Simulation summary

We ran HSE06@PBE on CsO (Immm) (-1% biaxial strain in the (100) plane) and found that its computed band gap is 3.4 eV.

When NiCoSi2 (P4/mmm, no. 123) ((100) biaxial strain, ε = -3.6%) is calculated with PBEsol, the lattice constant c is 5.345 Å, the density is 6.811 g/cm³, the mean distance to the nearest neighbour is 2.396 Å, the shortest distance from Co to its first shell of neighbours is 2.390 Å, the longest distance from Co to its first shell of neighbours is 2.390 Å and the strain normal to the (100) plane is 6.967 %.

When Ti2ZrBa3O9 (Amm2, no. 38) (under uniaxial strain of -2% in the [100] direction) is calculated with rigid-ion Morse (force field) (remark: doubtful), the volume is 13 Å³/atom.

We ran PBEsol on perovskite KNiF3 (Pm-3m) (-0.8% biaxial strain in the (001) plane) (remark: doubtful) and found that its volume is 12 Å³/atom.

When MgGaAlS4 (R3m, no. 160) is calculated with PBE, the density is 2.828 g/cm³, the mean distance to the nearest neighbour is 2.355 Å, the lattice constant a is 3.737 Å, the lattice constant c is 36.31 Å and the mean distance from the S site to its first shell of neighbours is 2.502 Å.

When Al5Cu2 (P6_3/mmc, no. 194) is calculated with PBE, the density of states within about 0.4 eV of the Fermi level is 0.355 states/eV per atom.

When PtSnS2Se2 (Pm, no. 6) (under uniaxial strain of -2.4% in the [010] direction) is calculated with PBE+D3(BJ), the lattice constant a is 6.449 Å, the lattice constant b is 3.620 Å, the lattice constant c is 10.97 Å, the density is 6.947 g/cm³, the mean distance to the nearest neighbour is 2.529 Å and the shortest distance from S to its first shell of neighbours is 2.418 Å.

We ran LAK on AlZr3Hf3Ge (R-3, no. 148) and found that its density of states within about 0.4 eV of the Fermi level is 1.026 states/eV per atom.

When Cd2Sc2InGaO8 (C2/m) (-3% biaxial strain in the (010) plane) is calculated with SCAN (remark: doubtful), the hole mass (harmonic mean over directions) is 1.406 m_e.

When ScTi3N4 (Pm-3m) (on the lattice of ScIn3N4) is calculated with PBE, the mean distance to the nearest neighbour is 2.334 Å and the mean distance from the Ti site to its 6 nearest neighbours is 2.334 Å.

We ran PBE on VHI (P6_3/mmc, no. 194) and found that its formation energy is 0.1 eV/atom.

We ran TPSS on cubic BaTiO3 (Pm-3m) (-3.6% uniaxial strain along [110]) and found that its computed band gap is 1.7 eV. Experimentally, unstrained BaTiO3 (Pm-3m) has a band gap of 3.41 eV (thermal gap from high-temperature equilibrium conductivity (above 600 C), conductivity minimum vs PO2).

When α-quartz germania (P3_121, no. 152) ((0001) biaxial strain, ε∥ = +2.4%, ε⊥ = 0) is calculated with LDA, the mean distance to the nearest neighbour is 1.756 Å, the shortest distance from O to its first shell of neighbours is 1.756 Å and the longest distance from O to its first shell of neighbours is 1.762 Å.

When ordered Sn0.125Si0.875C (P3m1, no. 156) is calculated with r2SCAN, the lattice constant a is 3.137 Å, the lattice constant c is 20.64 Å, the density is 3.882 g/cm³, the mean distance to the nearest neighbour is 1.895 Å, the shortest distance from C to its first shell of neighbours is 1.845 Å and the longest distance from C to its first shell of neighbours is 2.041 Å.

When hexagonal boron nitride ((0001) biaxial strain, ε∥ = +2%, ε⊥ = 0) is calculated with HSE06@PBE, the computed smallest direct gap is 4.626 eV. In experiments on BN (hexagonal (h-BN), P63/mmc), the smallest direct gap is 6.4 eV (film, 300 K, photocurrent spectroscopy).

When ordered TaMoSe0.5Te3.5 (P3m1, no. 156) is calculated with PBE, the density of states within about 0.4 eV of the Fermi level is 0.443 states/eV per atom.